DFT results

Compound & Space group & Case & Theory & Computed band gap [eV] & experiment \\
\hline
Mo2VSi3 & Amm2 & - & MS1 & 0.00 & - \\
Ga2S2Te & I41md & - & HSE06 hybrid DFT & 3.08 & - \\
chalcopyrite CuInTe$_{2}$ & - & - & HSE06 hybrid DFT & 0.98 & band gap = 0.96 eV \\
VGa$_{2}$F$_{4}$ & I4/mmm & - & HSE06 hybrid DFT & 0.00 & - \\
Sr$_{2}$ZnAl$_{7}$ & P$\bar{4}$m2 & - & HSE12 & 0.00 & - \\
BN & Fm-3m & - & optPBE-vdW & 1.08 & BN (hexagonal, P63/mmc): band gap = 6.4 eV (approximate) \\
Ir4P4Te3S & R3 & -3% biaxial strain in the (0001) plane & HSE06 hybrid DFT & 1.36 & - \\
Pb$_{3}$MgSe$_{4}$ & P4/mmm & - & HSE06 hybrid DFT & 0.70 & - \\